Computed values

1. orthorhombic tantalum(V) oxide (Cmmm), (001) in-plane biaxial strain of +0.75%: DFT (PBE) (remark: without LO-TO splitting) ω_max(Γ) 802 cm⁻¹
2. trigonal Co₃Cu₃Ni₄ (P3m1): r2SCAN meta-GGA atomic volume 10.8 A^3/atom
3. tetragonal CdSe₅Zn₄ (I4̄m2), (001) in-plane biaxial strain of +2.4%: DFT-LDA calculated energy gap 0.86 eV [observed: Cd0.2Zn0.8Se (alloy, zincblende, F-43m): band gap = 2.37 eV (film, 300 K, spectroscopic ellipsometry)]
4. InAlCdO4 (R3m): SevenNet-0 (machine-learned potential) atomic volume 12.7 A^3/atom
5. tetragonal CuPtZr₂ (P4/mmm): SevenNet-l3i5 (machine-learned potential) atomic volume 18.2 A^3/atom
6. monoclinic Cl₈HfZr (P2), (001) in-plane biaxial strain of -1.5%: PET-OMAD-S+D3(BJ) (machine-learned potential) elastic strain energy 1.476 meV per atom, average in-plane stress (tensile positive) -0.653 GPa
7. orthorhombic MoSi₂Ti (Pmmm): PET-MAD-S 1.6 (machine-learned potential) (remark: without LO-TO splitting) ω_max(Γ) 418 cm⁻¹
8. monoclinic O₄SiSn (P2₁), ε_[010] = +4.5%, uniaxial: DFT (PBE) me* 0.61 mₑ
9. rhombohedral Sb₂Se₂Te (R3̄m): r2SCAN+D4 calculated smallest valence-to-conduction band gap at the same k-point 0.312 eV
10. monoclinic cadmium germanium diarsenide (Cm): DFT (PBEsol) near-Fermi-level density of states (DOS, window half-width ≈ 0.4 eV) 0.288 states/eV per atom, E − E(I4̄2d ordering) 110.3 meV per atom
11. orthorhombic MnVZr (Imma), ε_[010] = +1.5%, uniaxial: DFT (PBE) near-Fermi-level density of states (DOS, window half-width ≈ 0.2 eV) 0.859 states/eV per atom, elastic strain energy 1.531 meV per atom, applied uniaxial stress (σ > 0 for tension) 2.211 GPa
12. trigonal Co₂Cu (P3̄m1), (0001) in-plane biaxial strain of -1%: DFT (PBEsol) atomic volume 10.6 A^3/atom
13. orthorhombic CdSSe₄ (Pmn2₁), ε_[100] = +0.8%, uniaxial: r2SCAN+D3(BJ) hole effective mass (harmonic mean over directions) 0.538 mₑ, elastic strain energy 0.272 meV per atom, applied uniaxial stress (σ > 0 for tension) 0.386 GPa
14. WMo3Te8 (P-6m2): r2SCAN+rVV10 me* 0.54 mₑ
15. orthorhombic chromium(III) vanadate, (010) in-plane biaxial strain of +2.4%: r2SCAN+rVV10 (remark: not the ground state) calculated energy gap 1.31 eV [observed: unstrained CrVO4 (orthorhombic CrVO4-type (phase III), Cmcm): band gap = 2.62 eV (powder, 300 K, optical absorption)]
16. monoclinic Ag₃CuNi₂Sn₂ (Pm): DFT (PBEsol) lattice parameter a 4.641 Å, unit cell dimension b 4.457 Å, lattice parameter c 5.960 Å, volumetric mass density 9.994 g/cc, avg. NN distance rNN 2.671 Å, conventional unit-cell parameter β 90.41 °
17. rhombohedral CoFePt₂ (R3̄m): PET-OMat-S (machine-learned potential) K0 181 GPa
18. tetragonal Mg₂N₄SiSn (I4̄): TPSS calculated smallest valence-to-conduction band gap at the same k-point 2.467 eV
19. tetragonal BO₄Sb (I4̄): WC (remark: doubtful) hole effective mass (harmonic mean over directions) 2.974 mₑ
20. Zn3B2VO8 (Pmc21): PBE+U net magnetization 0.07 Bohr magnetons per atom
21. YTaO4 (P21): DFT (PBEsol) minimum first-shell distance around Ta 1.969 Å, maximum first-shell bond length around tantalum 2.147 Å
22. orthorhombic Ge₆Si₅Sn (Pmm2): revPBE (remark: doubtful: it includes the strain energy of another functional's geometry) formation enthalpy 0.08 eV atom⁻¹
23. orthorhombic Hg₂SeTe (Fmmm): DFT (PBE) volumetric mass density 8.832 g/cc, avg. NN distance rNN 2.869 Å, lattice parameter a 7.470 Å, unit cell dimension b 9.079 Å, lattice parameter c 13.48 Å, mean first-shell distance at the Hg site 3.339 Å
24. orthorhombic Bi₂Y (Cmce): DFT (PBE) volumetric mass density 9.122 g/cc, avg. NN distance rNN 3.158 Å, lattice parameter a 6.418 Å, unit cell dimension b 6.324 Å, lattice parameter c 18.19 Å, average nearest-neighbor distance at the 9-coordinate Y site 3.363 Å
25. IrRh (Pmmm): PET-OMat-S (machine-learned potential) atomic volume 14.3 A^3/atom
26. hexagonal AlAsNP (P6̄m2): vdW-DF-cx lowest zone-center optical phonon frequency (negative if imaginary) -255.6 cm⁻¹
27. monoclinic CdS₄Zn₃ (Pm): rSCAN calculated energy gap 2.30 eV [observed: Cd0.25Zn0.75S (alloy, P63mc): band gap = 3.2 eV (film, optical absorption)]
28. cubic copper sulphate (F4̄3m): DFT (PBE) formation enthalpy -0.94 eV atom⁻¹ [observed: CuSO4 (chalcocyanite, Pnma): formation enthalpy = -184.36 kcal/mol]
29. tetragonal Ca₂O₆SnTi (P4mm): WC (remark: doubtful) hole effective mass (harmonic mean over directions) 1.572 mₑ
30. cubic perovskite lead metagermanate: DFT (PBEsol) atomic volume 11.3 A^3/atom [observed: PbGeO3 (R-3): volume = 17.08 Å³/atom (293 K, diffraction)]
31. KOs2S6 (Fd-3m), at 8 GPa: PET-OMat-S (machine-learned potential) atomic volume 21.4 A^3/atom
32. ZrTiNb2N4 (R3m): PET-OMat-S (machine-learned potential) (remark: without LO-TO splitting) ω_max(Γ) 536 cm⁻¹